Simulation summary

[SevenNet-0 (machine-learned potential)] TlGaBi2 (No. 123) (remark: without LO-TO splitting): highest Γ-point phonon frequency = 57 cm-1
[PET-OMAD-S (machine-learned potential)] Hf4Mo2CN5 (P-3m1) (remark: without LO-TO splitting): highest Γ-point phonon frequency = 678 cm-1
[WC] BaF2 (Fm-3m), on the lattice of SrF2 (remark: without LO-TO splitting): highest Γ-point phonon frequency = 339 cm-1 [experiment: unstrained BaF2 (fluorite, Fm-3m): highest zone-centre phonon = 240.9 cm⁻¹ (single crystal, 300 K, Raman spectroscopy)]
[DFT-PBE] lithium carbonate (No. 12) (remark: without LO-TO splitting): highest Γ-point phonon frequency = 1447 cm-1 [experiment: Li2CO3 (C2/c): highest zone-centre phonon = 1468 cm⁻¹ (powder, ATR infrared spectroscopy)]
[Stillinger-Weber (force field)] zinc telluride, -1.2% biaxial strain in the (001) plane (remark: without LO-TO splitting): highest Γ-point phonon frequency = 283 cm-1 [experiment: unstrained ZnTe (F-43m): highest zone-centre phonon = 176.8 cm⁻¹ (inelastic neutron scattering at room temperature)]
[PBEsol+D3(BJ)] PbSnO2 (No. 99) (remark: without LO-TO splitting): highest Γ-point phonon frequency = 446 cm-1
[MACE-MPA-0 (machine-learned potential)] WMoRu6 (No. 187) (remark: without LO-TO splitting): highest Γ-point phonon frequency = 193 cm-1
[DFT-PBEsol] rhenium ditelluride, two-dimensional crystal (remark: without LO-TO splitting): highest Γ-point phonon frequency = 230 cm-1
[rVV10] 2H-WTe2 (P63/mmc) (remark: without LO-TO splitting): highest Γ-point phonon frequency = 231 cm-1
[DFT-PBE] lanthanum oxyselenide (No. 164), -1% biaxial strain in the (0001) plane (remark: without LO-TO splitting): highest Γ-point phonon frequency = 370 cm-1
[MACE-MPA-0 (machine-learned potential)] Al5SbAs4 (No. 160) (remark: without LO-TO splitting): highest Γ-point phonon frequency = 357 cm-1
[DFT-PBE] tetragonal barium titanate, at 7.5 GPa (remark: without LO-TO splitting): highest Γ-point phonon frequency = 514 cm-1 [experiment: BaTiO3 (P4mm) at ambient pressure: highest zone-centre phonon = 519 cm⁻¹ (polycrystal, Raman)]
[revPBE+D3(BJ)] Li3Zn (No. 225) (remark: without LO-TO splitting): highest Γ-point phonon frequency = 427 cm-1
[MACE-MPA-0 (machine-learned potential)] SrPbZr2O6 (No. 25) (remark: without LO-TO splitting): highest Γ-point phonon frequency = 719 cm-1
[CHGNet 0.3.0 (machine-learned potential)] L12 MgAg3 (remark: without LO-TO splitting): highest Γ-point phonon frequency = 155 cm-1
[DFT-r2SCAN] Ge5Si (No. 164), -3% biaxial strain in the (0001) plane (remark: without LO-TO splitting): highest Γ-point phonon frequency = 424 cm-1
[MACE-MPA-0 (machine-learned potential)] Ca2CuSbO4 (No. 123) (remark: without LO-TO splitting): highest Γ-point phonon frequency = 411 cm-1
[PBE+D3(BJ)] HfPtS4 (No. 10), +1.5% biaxial strain in the (100) plane, other dimensions held (remark: without LO-TO splitting): highest Γ-point phonon frequency = 338 cm-1
[DFT (LDA)] 2H-gallium arsenide, -1.2% biaxial strain in the (0001) plane (remark: without LO-TO splitting): highest Γ-point phonon frequency = 281 cm-1 [experiment: GaAs (P63mc): highest zone-centre phonon = 267 cm⁻¹ (nanostructure, Raman scattering at room temperature)]
[DFT-PBEsol] SnSiC2 (No. 115), on the lattice of TiSiC2 (remark: without LO-TO splitting): highest Γ-point phonon frequency = 804 cm-1
[PET-OMat-S (machine-learned potential)] YSc2InN4 (No. 139) (remark: without LO-TO splitting): highest Γ-point phonon frequency = 523 cm-1
[GFN1-xTB (tight binding)] cubic titanium disulfide (remark: without LO-TO splitting): highest Γ-point phonon frequency = 334 cm-1
[SevenNet-l3i5 (machine-learned potential)] MnFePtNi (No. 47) (remark: without LO-TO splitting): highest Γ-point phonon frequency = 230 cm-1
[DFT-PBEsol] zirconium disulfide, two-dimensional crystal, +2% biaxial strain in its plane (remark: without LO-TO splitting): highest Γ-point phonon frequency = 327 cm-1